Simulation summary

PbS2O5 (P21/c), +3% biaxial strain in the (001) plane; DFT (PBE); calculated energy gap: 3.7 eV
CuAlCl4 (P-42c), +1% uniaxial strain along [001]; MACE-MPA-0+D3(BJ) (machine-learned potential); energy relative to the unstrained structure: 0.097 meV atom⁻¹; axial stress under uniaxial loading (tensile positive): 0.130 GPa
ZrMoSi (P-62m), on the lattice of ZrRuSi; DFT (r2SCAN); calculated energy gap: 0.0 eV
NdLa (R-3m, rhombohedral); DFT (PBE); V/N: 36 Å3/atom
MgCd2ZnTe4 (P3m1, trigonal); SevenNet-l3i5 (machine-learned potential); V/N: 34 Å3/atom
WCr3O12 (Pm, monoclinic); hybrid DFT (HSE06); calculated energy gap: 2.3 eV
Mg2ZnO3 (P-6m2, hexagonal), -1.2% [1-100] uniaxial strain; DFT (PBE); V/N: 11 Å3/atom
CuGaO2 (P3m1, trigonal), pressure: 4 GPa; DFT (PBE); V/N: 12 Å3/atom [experiment: CuGaO2 (R-3m) at ambient pressure: volume = 11.32 Å³/atom (diffraction)]
BiSbTe3 (C2); SevenNet-l3i5 (machine-learned potential) (remark: doubtful: it relaxed to a cell whose proportions differ from the given one's by over 8%); V/N: 37 Å3/atom
Ca2ZrSnO6 (P4/mmm, tetragonal); rigid-ion Morse (force field) (remark: without LO-TO splitting); highest Γ-point phonon frequency: 985 cm⁻¹
Cd3SSeTe (Imm2), -1% biaxial strain in the (001) plane; DFT (PBE); a-axis length: 4.386 angstrom; lattice parameter b: 4.388 angstrom; c-axis length: 18.91 angstrom; ρ: 5.256 g/cm³; mean nearest-neighbour distance: 2.667 angstrom; min. Te–1NN distance: 2.821 angstrom
A-type Lu2O3 (P-3m1, trigonal); HSE06@PBE; calculated energy gap: 5.8 eV [experiment: Lu2O3 (cubic, Ia-3): band gap = 5.8 eV]
Au3Cu3Sn2 (Amm2); DFT-LDA; V/N: 16 Å3/atom
CoCuAl (Imma, orthorhombic); DFT (PBEsol); maximum first-shell bond length around cobalt: 2.360 angstrom
GaAl2PAs2 (P3m1, trigonal), pressure: 3 GPa; HSE06@PBE; calculated energy gap: 1.9 eV
Sr2Hg4TlIn (R-3m); WC; DOS within ~0.2 eV of EF: 0.482 states/eV per atom
WMoS4 (P-6m2, hexagonal), ε_biax = -3% in the (0001) plane; DFT-LDA; energy relative to the unstrained structure: 32.00 meV atom⁻¹; mean in-plane stress σ∥ (positive = tensile): -10.28 GPa
fluorite-type CoSi2 (Fm-3m, cubic), +1.2% [111] uniaxial strain; CHGNet 0.3.0 (machine-learned potential); lowest ω_opt(Γ) (< 0 if imaginary): -34.99 cm⁻¹
Pt2GeSi (Pmc21, orthorhombic), ε_biax = -3% in the (001) plane; DFT (r2SCAN); DOS within ~0.2 eV of EF: 0.249 states/eV per atom; energy relative to the unstrained structure: 23.49 meV atom⁻¹; mean in-plane stress σ∥ (positive = tensile): -7.769 GPa
Cd2ZnSe3 (P3m1, trigonal), ε_biax = +1.5% in the (11-20) plane; DFT (PBEsol); hole effective mass mh* harmonically averaged over directions: 0.164 m₀; energy relative to the unstrained structure: 2.806 meV atom⁻¹; mean in-plane stress σ∥ (positive = tensile): 1.261 GPa
InGaSeTe (P-6m2, hexagonal); DFT-LDA; bulk modulus K: 32 GPa
Ca2Mg4PBi3 (Cm, monoclinic); DFT-LDA; V/N: 27 Å3/atom
Sb (Pm-3m), at 2 GPa; DFT (r2SCAN) (remark: doubtful); DOS within ~0.2 eV of EF: 0.439 states/eV per atom
ScTaSe2Te2 (P3m1), -1% uniaxial strain along [11-20]; PBE+D3(BJ); avg. transverse strain εT: 0.260 %
Rb2TaNbO6 (Fm-3m, cubic); DFT (r2SCAN); a-axis length: 8.080 angstrom; ρ: 6.809 g/cm³; mean nearest-neighbour distance: 2.187 angstrom
BaSrTi2O6 (Fm-3m); optB88-vdW; electron effective mass: 0.58 m₀
YAgOS (R3m); SevenNet-0 (machine-learned potential); ΔEf: -1.7 eV per atom
AuF (Fm-3m, cubic); DFT (PBEsol); ρ: 11.99 g/cm³; mean nearest-neighbour distance: 2.464 angstrom; a-axis length: 4.927 angstrom; average nearest-neighbor distance at the 6-coordinate Au site: 2.464 angstrom
Pb2SSe (Imma, orthorhombic); DFT (PBE); ρ: 7.636 g/cm³; mean nearest-neighbour distance: 3.037 angstrom; a-axis length: 8.646 angstrom; lattice parameter b: 12.23 angstrom; c-axis length: 8.647 angstrom
tetragonal Bi2Pd; DFT-LDA; DOS within ~0.2 eV of EF: 0.392 states/eV per atom; avg. Fermi velocity vF: 9.155 10⁵ m/s
AlGa5P6 (Cm, monoclinic); DFT (r2SCAN); V/N: 20 Å3/atom
PbSrHf2O6 (Pmm2, orthorhombic); DFT (PBE); ΘD (elastic): 361.6 K